HfTiPb2O6 (space group Pmm2, orthorhombic), ε_biax = -2% in the (001) plane
functional: LDA
remark: doubtful
electron effective mass: 0.97 m_e

wurtzite AlSb (space group P6_3mc, hexagonal), wurtzite starting geometry
functional: r2SCAN
volume: 29.5 Å³/atom
observed: AlSb (F-43m): volume 28.86 Å³/atom (diffraction)

LiC (space group Immm, orthorhombic), ε_biax = -2% in the (001) plane
functional: PBE
volume: 11.4 Å³/atom
observed: unstrained LiC (Immm): volume 11.99 Å³/atom (diffraction)

TaAlO4 (space group Pc, monoclinic), fixed ScTaO4 cell
functional: HSE06
calculated band gap: 4.54 eV

ordered Nb0.8Ta0.2N (space group P-6m2, hexagonal), -2% strain applied along the [0001] axis
functional: PBE
calculated band gap: 0.00 eV

AgKBr3 (space group R3c, rhombohedral)
functional: PBE
density of states within about 0.2 eV of the Fermi level: 0.331 states/eV per atom

CdZn4O5 (space group I-4m2)
functional: PET-OMat-S (machine-learned potential)
bulk modulus: 120 GPa

WIrO4 (space group P-421m)
functional: PBEsol
formation energy: -1.41 eV/atom

Ga4ScYN6 (space group Cm, monoclinic), ε_biax = +1.2% in the (001) plane
functional: PBE
electron effective mass: 0.41 m_e

Sn3CuO4 (space group Pmm2, orthorhombic)
functional: r2SCAN
density of states within about 0.2 eV of the Fermi level: 0.206 states/eV per atom

Mn2AlTaO6 (space group Fm-3m)
functional: PBEsol+U
remark: not the ground state
magnetic moment: 1.00 μB/atom

MoPt2-type Pt2V
functional: MACE-MPA-0 (machine-learned potential)
remark: without LO-TO splitting
highest zone-center phonon: 216 cm-1